Calculated properties

We ran HSE06@PBE on a 2D form of MoSSe [Cm, No. 8] (2 layers) and found that its calculated smallest direct gap is 1.805 eV. When a neutral S interstitial in Hf9W4S [P63/mmc] (28-atom cell, from the pure elements) is calculated with r2SCAN (remark: doubtful: it includes the strain energy of another functional's geometry), the formation energy is -2.55 eV. When the (001) facet of Ni3Pd2 [C2/m, No. 12] (16.4 Å film) is calculated with PBE, the density of states within about 0.2 eV of the Fermi level is 1.593 states/eV per atom, the spin polarisation near the Fermi level is -79.17 % and the largest spin moment on one atom is 0.869 μB. We ran r2SCAN+D3(BJ) on 4H-CdI2 [P63mc, No. 186] and found that its lattice constant a is 4.257 Å, its lattice constant c is 13.81 Å, its density is 5.609 g/cm³, its mean distance to the nearest neighbour is 3.000 Å and its mean spacing of the layers is 6.907 Å. Experiment gives CdI2 (P63mc) a = 4.24, c = 13.67 Å (Cd(OH)Cl type (C27)) and a density of 5.67 g/cm³. When a neutral O vacancy (site 3 of 6) in NbZr3O8 [Pmm2] (24-atom cell, from the pure elements) is calculated with PBE, the formation energy is 5.00 eV. When the (110) facet of O4SnW [I41md, No. 109] (4.8 Å film) is calculated with r2SCAN, the electron affinity is 2.75 eV. When lead incorporated on the tin sublattice in CoMnSn2 [Fm-3m, No. 225] (12.5% Pb) is calculated with PBEsol (remark: not the ground state), the lattice constant a is 6.384 Å, the mean distance from the doped site to its 8 nearest neighbours is 2.882 Å and the change in volume per atom is 3.537 %. We ran PET-MAD-S 1.6 (machine-learned potential) on AsIn3P2 [P3m1, No. 156] and found that its volume is 26.6 Å³/atom. When oxygen incorporated on the nitrogen sublattice in Cu3N [Pm-3m, No. 221] (1 in 8) is calculated with PBE, the calculated widest gap near the Fermi level is 0.204 eV and the calculated gap between filled and empty levels is 0.000 eV. Experimentally, undoped Cu3N (Pm-3m) has a band gap of 1.75 eV. When the (010) facet of BiGaIn2Sb2 [Imm2, No. 44] (9.2 Å film) is calculated with PBEsol, the ionization potential is 4.32 eV. We ran PBE on silicon incorporated on the arsenic sublattice in proustite (Ag3AsS3) (1 in 4) (remark: doubtful: it includes the strain energy of another functional's geometry) and found that its substitution energy is 0.08 eV. When Co6Ge6Nb [P6/mmm, No. 191] is calculated with PBEsol, the density of states within about 0.4 eV of the Fermi level is 0.744 states/eV per atom. When the (11-20) facet of CdF4Sr [R-3m, No. 166] (4.0 Å film) is calculated with PBEsol, the surface energy is 0.43 J/m2. We ran SCAN on the (10-11) facet of O2Ti [P3121, No. 152] (7.8 Å film) and found that its calculated smallest direct gap is 3.953 eV. Measurements on bulk O2Ti (anatase, I41/amd) find a smallest direct gap of 3.5 eV. When AgRh [P4/mmm, No. 123] is calculated with PBEsol, the resistivity times mean free path, ρλ (mean over directions) is 5.986 10⁻¹⁶ Ω m², the resistivity times mean free path, ρλ (in the basal plane) is 5.332 10⁻¹⁶ Ω m² and the resistivity times mean free path, ρλ (along c) is 7.931 10⁻¹⁶ Ω m². We ran LDA on a (0001)-oriented film of Ag2In3 (about 12 Å thick, with Sn for the outermost In) (remark: doubtful) and found that its density of states within about 0.2 eV of the Fermi level is 0.309 states/eV per atom. When a neutral silicon interstitial in Ge3N8Si3 [R3, No. 146] (28-atom cell, from the pure elements) is calculated with PBE, the formation energy is 6.65 eV. We ran MACE-MPA-0 (machine-learned potential) on P substituting for As (3-fold site) in ReFeAs [P-62m] (1 in 9) and found that its substitution energy is -1.69 eV. When a sheet of LaOBiS2 [P4/nmm] (1 layer) is calculated with PBE+D3(BJ), the cleavage energy is 0.69 J/m2. When a neutral vacant scandium site in Cl3CsSc [P63/mmc, No. 194] (30-atom cell) is calculated with PBE, the mean outward shift of the defect site's first shell of neighbours is 0.155 Å and the largest shift of a host atom is 0.237 Å. We ran PET-MAD-S 1.6 (machine-learned potential) on the (0001) facet of ω-Zr (11.4 Å film) and found that its surface energy is 2.29 J/m2. Measurements on Zr (α (hcp), P63/mmc) find a mean surface energy of 1.9 J/m². When alpha-GeS is calculated with rev-vdW-DF2, the volume is 20.9 Å³/atom. In the lab, it shows a volume of 20.48 Å³/atom (diffraction). When antimony incorporated on the tellurium sublattice (next to 3 Mo) in MoNbTe4 [P-6m2, No. 187] (under +2.4% of biaxial strain in the (0001) plane, 6.25% Sb) is calculated with r2SCAN+rVV10 (remark: doubtful: the cells may differ in a second way, such as a distortion that only some of them made, so their differences needn't come from the stated change), the density of states within about 0.4 eV of the Fermi level is 0.478 states/eV per atom. When CoCuAl [F-43m] is calculated with PBEsol, the elastic constant C12 is 129.9 GPa, the elastic constant C44 is 12.79 GPa, the Poisson's ratio (Hill average) is 0.462, the longitudinal speed of sound in a polycrystal is 4.970 km/s, the transverse speed of sound in a polycrystal is 1.326 km/s and the elastic Debye temperature is 188.4 K.